Calculated properties

LiZnN (F-43m) | rVV10 | atomic volume: 10.1 Å3/atom [observed: volume 9.67 Å³/atom (diffraction)]
bixbyite In2O3 (Ia-3), +3% biaxial strain in the (111) plane | GGA-PBEsol | atomic volume: 13.5 Å3/atom [observed: unstrained In2O3 (Ia-3): volume 12.94 Å³/atom (diffraction)]
NaLiCdSnTe₄ (I4̄) | GGA-PBEsol | atomic volume: 34.8 Å3/atom
Ge₃SiO₈ (Cmmm) | PET-OMat-S (machine-learned potential) | atomic volume: 9.3 Å3/atom
Y₂Co₂In (Immm) | r2SCAN+rVV10 | atomic volume: 20.3 Å3/atom
Th₃Se₃H₃IBr₂ (Cm) | r2SCAN+D3(BJ) | atomic volume: 25.1 Å3/atom
BaCa₂P₂ (P3̄m1) | PET-MAD-S 1.6+D3(BJ) (machine-learned potential) | atomic volume: 30.3 Å3/atom
Y₃Sc₂InN₆ (P3m1) | PET-OMat-S (machine-learned potential) | atomic volume: 13.4 Å3/atom
Ca₄SnGeP₄ (Cm) | PET-MAD-S 1.6 (machine-learned potential) | atomic volume: 23.5 Å3/atom
CaCu₂Sn₂ (C2/m), -1.5% strain applied along the [001] axis | MACE-MPA-0 (machine-learned potential) | atomic volume: 21.7 Å3/atom
In₃Al₂P₂Sb₃ (R3m) | SevenNet-0+D3(BJ) (machine-learned potential) | atomic volume: 28.1 Å3/atom
VNi (P21/m), +0.8% uniaxial strain along [010] | HSE12s | atomic volume: 11.5 Å3/atom